C6H23N3NiO7S (P-1): theory against experiment

Volume
- calculated, rVV10: 8.134 Å³/atom
- experiment: 8.39 Å³/atom (293 K, diffraction)